Calculated properties

According to DFT (PBEsol), NpSn3 [Pm-3m] has a D(E) averaged from about 0.4 eV below to about 0.4 eV above EF of 1.656 states/eV per atom and a maximum local spin moment of 3.817 μB. In experiments on it, the ordered moment is 0.3 μB (AuCu3 type, for Np, Mössbauer resonance). At the DFT (r2SCAN) level, orthorhombic HfO2 (hafnia) [Pbca, no. 61] shows an E_form of -3.89 eV per atom. Experimentally, HfO2 (phase not stated) has a formation enthalpy of -1094 kJ/mol. According to r2SCAN+D3(BJ), triclinic C4H5IN2O [P-1, no. 2] (remark: doubtful) has an electron effective mass of 1.45 m₀. At the SevenNet-0 (machine-learned potential) level, orthorhombic ScHfNi4Si2 [Amm2, no. 38] shows an E_form of -0.74 eV per atom. At the PET-OMAD-S (machine-learned potential) level, tetragonal Pd6CdSb [P4/mmm, no. 123] shows an isotropic shear modulus μ (Hill approximation) of 50.62 GPa, a Young's modulus (Voigt–Reuss–Hill average) of 137.5 GPa, an elastic constant C11 of 247.2 GPa, an elastic constant C12 of 99.32 GPa, an elastic constant C13 of 139.2 GPa and an elastic constant C33 of 205.8 GPa. At the hybrid DFT (HSE06) level, Zr4O2SbS [P-6m2] (+0.75% shear strain between [0001] and [1-100]) shows a D(E) averaged from about 0.2 eV below to about 0.2 eV above EF of 0.369 states/eV per atom, a ΔE vs. the undeformed cell of 0.220 meV atom⁻¹ and a shear stress σs of 0.591 GPa. According to DFT (PBEsol), tetragonal MoRuFe2 [P4/mmm, no. 123] (remark: not the ground state) has an E_form of 0.04 eV per atom. At the BEEF-vdW level, rhombohedral BaIrGa2 [R-3m, no. 166] (remark: doubtful: it includes the strain energy of another functional's geometry) shows an E_form of -0.48 eV per atom. At the mBEEF level, wolframite nickel tungstate (uniaxial strain ε = +4.5% along [010]) shows a maximum local spin moment of 1.688 μB. Measurements on unstrained NiWO4 (P2/c) find an ordered moment of 2.25 μB (single crystal, for Ni, single-crystal neutron diffraction). At the DFT (LDA) level, tetragonal Ti3NbCoAl5 [P4mm, no. 99] shows a D(E) averaged from about 0.2 eV below to about 0.2 eV above EF of 0.737 states/eV per atom. At the hybrid DFT (HSE06) level, BaPd2Sb2 [I4/mmm] (remark: doubtful: it includes the strain energy of another functional's geometry) shows an E_form of -0.96 eV per atom. According to MVS, orthorhombic CoPtNiSi3 [Pmm2, no. 25] (uniaxial strain ε = -2.4% along [100]) has a D(E) averaged from about 0.2 eV below to about 0.2 eV above EF of 0.528 states/eV per atom. According to DFT (r2SCAN), orthorhombic Ta5Mn [Cmmm, no. 65] (-1.5% biaxial strain parallel to (001)) has a maximum first-shell Ta–neighbour separation r_max of 3.265 Å and a strain along the (001) plane normal of 1.618 %. According to DFT (r2SCAN), tetragonal pentatungsten trisilicide (at 3 gigapascals) has a mean atomic volume of 14.1 Å³/atom. According to hybrid DFT (HSE06), monoclinic Hg3Zn2Te5 [Cm, no. 8] has a volumetric mass density of 6.971 g/cm3, a mean distance to the closest neighbouring atom of 2.716 Å, a cell length a of 14.98 Å, a b-axis lattice constant of 4.516 Å, a unit-cell edge length c of 11.07 Å and an angle β between the conventional lattice vectors a and c of 119.4 °. According to HISS, trigonal Cd2SeTe [P3m1, no. 156] has a bulk modulus B0 of 48 GPa. At the EV93 level, tetragonal BaMnSb2 [P4/nmm, no. 129] shows a maximum local spin moment of 3.926 μB. In the lab, BaMnSb2 (I4/mmm) shows an ordered moment of 3.95 μB (for Mn, at 4 K, by neutron diffraction, on a single crystal). According to PBEsol+DMFT, rhombohedral Ti2Te3 [R-3, no. 148] has a theoretical bandgap energy of 0.00 eV. At the DFT (PBEsol) level, Pt3AuPd2Cu6 [I4mm] (-1.5% biaxial strain in the (100) plane) (remark: doubtful: the average over energy may be far from the value at the Fermi level itself, and can even change the other way) shows a D(E) averaged from about 0.4 eV below to about 0.4 eV above EF of 0.792 states/eV per atom. At the TASK level, SrHgS2O8 [R-3] shows a theoretical Eg^dir of 4.619 eV. At the DFT (PBEsol) level, tetragonal YGe2TaO8 [I-4m2, no. 119] (uniaxial ε_[001] = +4.5%, ε⊥ = 0) shows a theoretical bandgap energy of 3.03 eV. According to rMS-RPBEl, tetragonal Ba3CaTi4O10 [I4/mmm, no. 139] has a D(E) averaged from about 0.4 eV below to about 0.4 eV above EF of 0.303 states/eV per atom, a spin polarization P close to the Fermi level of 15.17 % and a maximum local spin moment of 0.256 μB. According to PET-OMat-S (machine-learned potential), tetragonal GdPt3Ge [P4mm, no. 99] has an elastic constant C44 of 50.04 GPa, a polycrystalline Poisson's ratio ν (Hill average) of 0.309, an aggregate compressional wave velocity VP of 3.739 km/s, a polycrystalline transverse sound velocity of 1.964 km/s and an elastic Debye temperature θD of 245.0 K. According to vdW-DF, orthorhombic Rb2CdSi [Cmcm, no. 63] (remark: doubtful: it includes the strain energy of another functional's geometry) has an E_form of -0.15 eV per atom. At the PET-OMat-S (machine-learned potential) level, rhombohedral Sc4NiPt2Cu [R-3m, no. 166] shows an elastic constant C44 of 35.04 GPa, a polycrystalline Poisson's ratio ν (Hill average) of 0.344, an aggregate compressional wave velocity VP of 4.513 km/s, a polycrystalline transverse sound velocity of 2.201 km/s and an elastic Debye temperature θD of 284.7 K. According to DFT (r2SCAN), monoclinic SnSeO5 [C2/c, no. 15] has a median ħω of optical transitions of 9.384 eV. According to r2SCAN+D3(BJ), monoclinic NbVSe4 [Pm, no. 6] (at the lattice parameters of NbMoSe4) has a theoretical bandgap energy of 0.00 eV. At the DFT (r2SCAN) level, cubic UTi2 [Fd-3m, no. 227] shows a theoretical bandgap energy of 0.00 eV. According to PBEsol+DMFT, cubic NiO2 (nickel dioxide) [Fm-3m, no. 225] has a max. long-lived d moment (PM state) of 0.589 μB, a largest instantaneous d-electron local moment of 1.546 μB and a quasi-particle mass in units of the bare band mass of 1.558. According to SCAN, trigonal Mg3Zn3S4Se2 [P3m1, no. 156] (uniaxial strain ε = -1% along [1-100]) has a theoretical bandgap energy of 2.44 eV. At the DFT (r2SCAN) level, monoclinic Ir6Pt [C2/m, no. 12] shows a bulk modulus B0 of 361 GPa. According to r2SCANh, monoclinic InSbP2O8 [C2/m, no. 12] has a theoretical bandgap energy of 3.46 eV.